{"compound": "Ta2O5", "space_group": "Pbam", "method": "DFT-PBE", "a [Å]": 5.748, "length of lattice vector b [Å]": 12.04, "cell length c [Å]": 3.605, "mass per unit volume [g/cc]": 5.882, "average nearest-neighbor distance ⟨d_NN⟩ [Å]": 1.874, "mean nearest-neighbour (NN) distance of tantalum for a coordination number of 5 [Å]": 1.939, "measured": "Ta2O5 (phase not stated): density 8.2 g/cm³ (given as specific gravity)"}
{"compound": "Li1 S2 Sb1", "space_group": "P21/m, No. 11", "method": "DFT-PBE", "a [Å]": 5.608, "length of lattice vector b [Å]": 5.505, "cell length c [Å]": 5.687, "mass per unit volume [g/cc]": 3.649, "average nearest-neighbor distance ⟨d_NN⟩ [Å]": 2.525, "interaxial angle β in the conventional cell [°]": 91.51}
{"compound": "MnP-type NiGe", "method": "DFT-PBEsol", "a [Å]": 5.326, "length of lattice vector b [Å]": 3.429, "cell length c [Å]": 5.746, "mass per unit volume [g/cc]": 8.312, "average nearest-neighbor distance ⟨d_NN⟩ [Å]": 2.324, "min. internuclear distance [Å]": 2.324, "measured": "a = 5.381, b = 3.428, c = 5.811 Å (diffraction, on the paper's own axes)"}
{"compound": "Al1 Co6 Nb1", "space_group": "P4/mmm, No. 123", "method": "DFT (LDA)", "a [Å]": 3.543, "cell length c [Å]": 6.893}